compound  symmetry  case  theory  result  lab value
CdPbSr  Pnma  -  r2SCAN  formation energy -0.6 eV per atom  -
AlLi2RhS4  P2_1/m  -  r2SCAN  formation energy -0.9 eV per atom  -
La2Mn2O2S3  I-4m2  start: HSE06  spin-polarised G0W0 from HSE06  height of the lowest empty d state above the conduction band bottom from one-shot GW on top of HSE06 0.25 eV  -
Co2N  Pnnm  -  r2SCAN with spin-orbit coupling, self-consistent  magnetic anisotropy constant K (r²SCAN, self-consistent) 0.57 MJ/m³; MAE per magnetic atom (r2SCAN, self-consistent) 0.049 meV  -
cubic Laves phase Fe2Gd  -  -  PBE  mass density 9.17 g/cm3; energy above the convex hull of competing phases -16 meV per atom; crystal binding energy relative to isolated atoms 4.57 eV per atom; D(EF) 1.38 per eV per atom  -
F7Hg2Rb3  I4/mmm  -  r2SCAN  formation energy -2.3 eV per atom  -
BLi3O3  R3m  -  PBE  calculated band gap 4.9 eV  -
As2CrK3  Ibam  -  r2SCAN  net spin moment 0.5 Bohr magnetons per atom  -
K2NiP2  Cmcm  -  r2SCAN  average volume per atom 24 Å3/atom  volume 24.76 Å³/atom (diffraction)
antiperovskite AlCLa3  -  -  r2SCAN  net spin moment 0.0 Bohr magnetons per atom  -
GePbTe2  R3m  -  r2SCAN  formation energy -0.2 eV per atom  -
As2La7Se6  Fm-3m  -  r2SCAN  formation energy -2.2 eV per atom  -
Sr3Fe2O5Cl2  I4/mmm  -  r2SCAN+U  maximum local magnetic moment 3.76 μ_B; magnetisation μ0M 0.00 T; lowest energy among non-FM spin configurations, referenced to FM -299 meV per magnetic atom  ordered moment 4.4 μB (for Fe, neutron powder diffraction at low temperature)
Au2F15V2  P-1  -  r2SCAN+U  formation energy -2.1 eV per atom  -
Li2CrMoO4  Pmc21  -  r2SCAN+rVV10  mass density 5.27 g/cm3; energy above the convex hull of competing phases 134 meV per atom; crystal binding energy relative to isolated atoms 5.21 eV per atom; D(EF) 0.05 per eV per atom  -
BrCr3MnS5  Cm  -  r2SCAN  average volume per atom 19 Å3/atom  -